monoclinic Ba$_2$Si$_3$O$_8$ [No. 4]
functional: DFT (r2SCAN)
volume: 15.7 Å³ per atom
measured: volume 15.67 Å³/atom (diffraction)